Calculated properties

Within GGA-PBEsol, V3Ga3N8 in P-6, no. 174 ((0001) in-plane biaxial strain of -2%) is found to have a lattice constant a of 7.975 Å, a lattice constant c of 3.184 Å, a density of 4.489 g/cm³, a mean distance to the nearest neighbour of 1.779 Å, a shortest distance from Ga to its first shell of neighbours of 1.818 Å and a longest distance from Ga to its first shell of neighbours of 1.964 Å.

Within GGA-PBE, SnSb in P4/mmm (-0.75% uniaxial strain along [110]) is found to have a mean transverse strain of 0.326 %.

Ba2SbNbTe6 in P-3m1, no. 164 (under 2 GPa) was studied in GGA-PBEsol, where its change in volume equals -5.838 %.

AlGa2Ni2Ca in Cmcm, no. 63 was studied in GGA-PBE, where its volume equals 16.6 Å³/atom.

In3Al2N2Sb3 in Imm2 was studied in DFT-LDA, where its density of states within about 0.2 eV of the Fermi level equals 0.305 states/eV per atom.

Within GGA-PBEsol, KMnSe2 in R3m (remark: not the ground state) is found to have an energy of formation of -0.68 eV/atom.

Within GGA-PBEsol, Na6BiSbO8 in P2 (remark: doubtful) is found to have a hole mass (harmonic mean over directions) of 4.342 m_e.

Within GGA-PBEsol, ordered Hg0.5Zn0.5Te in P3m1, no. 156 is found to have a lowest optical phonon at the zone centre (negative if imaginary) of 23.54 cm⁻¹.

Ni7Ru2Fe2Mn in Pmmm, no. 47 was studied in GGA-PBE, where its density equals 9.250 g/cm³, its mean distance to the nearest neighbour equals 2.515 Å, its lattice constant a equals 3.575 Å, its lattice constant b equals 3.657 Å, its lattice constant c equals 10.70 Å and its mean distance from the Ru site to its 12 nearest neighbours equals 2.558 Å.

Within GGA-PBE, fluorite-type SnO2 in Fm-3m is found to have a density of states within about 0.2 eV of the Fermi level of 0.028 states/eV per atom.

Cd5BeSe6 in P-3m1 was studied in GGA-PBEsol, where its density of states within about 0.4 eV of the Fermi level equals 0.168 states/eV per atom.

AlMn2B2 MAB phase was studied in GGA-PBE, where its volume equals 9.1 Å³/atom. Experiment gives AlMn2B2 (Cmmm) a volume of 9.35 Å³/atom (diffraction).

cubic perovskite MgCsF3 was studied in GGA-PBEsol, where its volume equals 14.5 Å³/atom.

AlGaLu2O6 in Cm, no. 8 was studied in GGA-PBEsol, where its mean electron mass equals 0.36 m_e.

RbH in Fm-3m (on the lattice of KH) was studied in GW (G0W0@PBE), where its calculated smallest direct gap equals 4.935 eV.

TaGe in F-43m was studied in GGA-PBEsol, where its density of states within about 0.2 eV of the Fermi level equals 0.821 states/eV per atom, its mean Fermi velocity equals 3.800 10⁵ m/s, its elastic constant C11 equals 105.6 GPa, its elastic constant C12 equals 94.03 GPa and its elastic constant C44 equals -14.22 GPa.

t-Se (ε_[11-20] = -1.6%, uniaxial) was studied in r2SCAN+D3(BJ), where its calculated smallest direct gap equals 0.609 eV. Measurements on unstrained Se (P3221) find a smallest direct gap of 1.95 eV (at an unstated temperature).

Within SCAN, PbSi3CGe3 in R3m (at 6 GPa) is found to have a density of states within about 0.2 eV of the Fermi level of 0.136 states/eV per atom.

SnFe2BaO6 in R3, no. 146 (at the lattice parameters of BaFe2TiO6) was studied in GGA-PBEsol, where its largest spin moment on one atom equals 3.597 μB.

Within GGA-PBEsol, Au3Ag3Sb2 in R3m, no. 160 (under 8 GPa) is found to have a change in volume of -5.910 %.

Within GGA-PBEsol, CoO in R3m, no. 160 (-3% equibiaxial strain in (0001), other strain components zero) (remark: doubtful: the cells may differ in a second way, such as a distortion that only some of them made, so their differences needn't come from the stated change) is found to have a largest spin moment on one atom of 1.824 μB. Measurements on unstrained CoO (NaCl type, Fm-3m) find an ordered moment of 3.8 μB (for Co, extrapolated to 0 K).

AlInPSb in Pmm2, no. 25 was studied in DFT-LDA (remark: without LO-TO splitting), where its top optical phonon equals 373 cm-1.

wurtzite GaSb in P63mc (-1.5% uniaxial strain along [0001]) was studied in GGA-PBE, where its lattice constant a equals 4.394 Å, its lattice constant c equals 7.111 Å, its density equals 5.347 g/cm³, its mean distance to the nearest neighbour equals 2.677 Å, its shortest distance from Ga to its first shell of neighbours equals 2.677 Å and its longest distance from Ga to its first shell of neighbours equals 2.685 Å. In the lab, unstrained GaSb (F-43m) shows a density of 5.61 g/cm³ (300 K).

SnPbTe2 in P4/mmm, no. 123 (+1.5% [100] uniaxial strain, lateral dimensions fixed) was studied in GGA-PBEsol, where its mean distance to the nearest neighbour equals 3.185 Å, its shortest distance from Sn to its first shell of neighbours equals 3.185 Å and its longest distance from Sn to its first shell of neighbours equals 3.209 Å.

Within SevenNet-0 (machine-learned potential), C14 Laves phase NbFe2 in P63/mmc (-3% biaxial strain in the (0001) plane) is found to have a volume of 12.6 Å³/atom.

GaAuOS in P3m1, no. 156 was studied in SevenNet-l3i5 (machine-learned potential) (remark: without LO-TO splitting), where its top optical phonon equals 335 cm-1.

Within GGA-PBEsol, Ti4Co7Ge6 in Im-3m (+2% uniaxial strain along [111]) is found to have an energy relative to the unstrained cell of 4.608 meV/atom and a uniaxial stress, positive in tension of 5.668 GPa.

Within GGA-PBEsol, AgCuI2 in P3m1 (remark: without LO-TO splitting) is found to have a top optical phonon of 145 cm-1.

Zr2TaCN2 in P3m1, no. 156 (under 6 GPa) was studied in GGA-PBE, where its lattice constant a equals 3.206 Å, its lattice constant c equals 7.834 Å, its density equals 9.605 g/cm³, its mean distance to the nearest neighbour equals 2.246 Å and its mean distance from the Ta site to its 6 nearest neighbours equals 2.227 Å.

Within GGA-PBE, Ta3Pt3Ge2Si in P-6 is found to have a density of states at the Fermi level of 0.608 states/eV per atom.

ZrCu2MgO4 in P-6m2, no. 187 was studied in PET-OMat-S (machine-learned potential), where its shear modulus (Hill average) equals 18.71 GPa, its Young's modulus (Hill average) equals 53.54 GPa, its elastic constant C11 equals 149.8 GPa, its elastic constant C12 equals 130.3 GPa, its elastic constant C13 equals 92.14 GPa and its elastic constant C33 equals 228.4 GPa.

Within HSEsol, SnGe5N8 in Pm (-2.4% biaxial strain in the (001) plane) is found to have a calculated smallest direct gap of 3.113 eV.